## USi3 (uranium silicide) [Pm-3m]
r2SCAN+D3 results
remark: in its own antiferromagnetic order
magnetic moment per atom: 0.00 Bohr magnetons per atom

## CoTiO3 (cobalt titanium oxide) [R-3], at the r2SCAN+U geometry
G0W0@HSE06 with spin-orbit coupling results
computed energy gap: 3.95 eV
measured: band gap = 2.28 eV

## fluorite-type SrCl2
B3LYP results
remark: of the electrons alone, at long wavelengths
index of refraction: 1.63
birefringence: 0.000
measured: refractive index = 1.65 (at 589 nm)

## spinel CdCr2S4, at the r2SCAN-D3 optimized geometry
hybrid DFT (HSE06) results
remark: on the structure from r²SCAN+D3, of the electrons alone, at long wavelengths
index of refraction: 2.71
birefringence: 0.000
measured: refractive index = 3.57 (polycrystal, at 633 nm, hot-pressed)

## HgSO4 [Pmn21]
r2SCAN+rVV10 results
cohesive energy: 3.73 eV atom⁻¹

## rock-salt EuS
PBE+D3 results
formation enthalpy: -2.30 eV atom⁻¹
measured: formation enthalpy = -443.5 kJ/mol, or -2.298 eV/atom (rock-salt, 298 K)

## Pd2HfGa [Fm-3m]
B3LYP results
lattice parameter a: 6.472 Å

## CsMnBr3 [P63/mmc]
r2SCAN+rVV10 results
average volume per atom: 31.6 A^3/atom
measured: volume = 32.76 Å³/atom (diffraction)

## C15 ScAl2 [Fd-3m]
PBE0 results
lattice parameter a: 7.556 Å
measured: a = 7.579 Å (MgCu2 type)

## defect stannite HgIn2Te4
PBE0 results
B0: 26 GPa
measured: bulk modulus = 29.9 GPa (defect stannite, single crystal, 77 K, ultrasonic)

## cubic RbBH4 [F-43m]
DFT (r2SCAN) results
B0: 14 GPa
measured: RbBH4 (Fm-3m): bulk modulus = 14.5 GPa

## 1T-VSe2 [P-3m1]
BLYP results
remark: it relaxed far from the starting structure
average volume per atom: 43.6 A^3/atom

## VMoO5 (vanadium molybdenum oxide) [P4/n]
r2SCANh results
computed energy gap: 2.59 eV
measured: band gap = 1.6 eV (photoacoustic spectroscopy)

## half-Heusler NbFeSb
RPBE results
magnetic moment per atom: 0.00 Bohr magnetons per atom

## inverse spinel Fe2TiO4 [Imma]
DFT (r2SCAN) results
magnetic moment per atom: 0.09 Bohr magnetons per atom
measured: Fe2TiO4 (ulvöspinel, Fd-3m): saturation moment per atom = 0.029 μB (in a saturating field, approximate; weak net moment of a nominal antiferromagnet)

## CoPS3 [C2/m]
MS2 results
average volume per atom: 19.1 A^3/atom